Computed values

Q: What does PBEsol give for hexagonal PdTe (under 2 GPa)?
A: The phonon-limited resistivity at 300 K is 20.8 μΩ cm.
When PdTe (NiAs-type hexagonal, P63/mmc) at ambient pressure is measured, the resistivity is 61.7 μΩ cm (single crystal, 300 K, four-probe resistivity).

Task: estimate the PBEsol result for CaCu₂Sb₂ (P-3m1).
Answer: resistivity times mean free path, ρλ (along c) 19.30 10⁻¹⁶ Ω m²

Task: estimate the PBEsol result for WRuGe₂ (Fm-3m) (remark: without LO-TO splitting).
Answer: highest zone-center phonon 211 cm⁻¹

Q: What does r2SCAN+D3(BJ) give for Cs₃NaCl₄ (Pm-3m) (remark: doubtful: it includes the strain energy of another functional's geometry)?
A: The energy of mixing from NaCl and CsCl in the Fm-3m structure is 114.2 meV/atom.

Q: What does r2SCAN give for TaNbP2 (P4/mmm) (remark: doubtful)?
A: The mean Fermi velocity is 6.844 10⁵ m/s.

Q: What does PBEsol give for antifluorite Mg₂Si (uniaxially strained by +1.2% along [111]) (remark: without LO-TO splitting)?
A: The highest zone-center phonon is 283 cm⁻¹.
When unstrained Mg2Si (Fm-3m) is measured, the highest zone-centre phonon is 266.9 cm⁻¹ (300 K, infrared-active TO mode).

Task: estimate the PBE result for rock-salt ZrC (Fm-3m).
Answer: density of states within about 0.2 eV of the Fermi level 0.153 states/eV per atom, mean Fermi velocity 5.610 10⁵ m/s, shear modulus (Hill average) 165.9 GPa, Young's modulus (Hill average) 399.4 GPa, elastic constant C11 470.1 GPa and elastic constant C12 102.2 GPa
Experimentally, it has a shear modulus of 170 GPa (single crystal), a Young's modulus of 382 GPa (cubic, 293 K), a C11 of 472 GPa (single crystal, 298 K, carbon-deficient, ZrC0.89 to ZrC0.94) and a C12 of 98.7 GPa (cubic, single crystal, 298 K).

Q: What does r2SCAN give for InW (Pm-3m)?
A: The density of states within about 0.4 eV of the Fermi level is 0.898 states/eV per atom and the energy of mixing from W and In in the Im-3m structure is 970.2 meV/atom.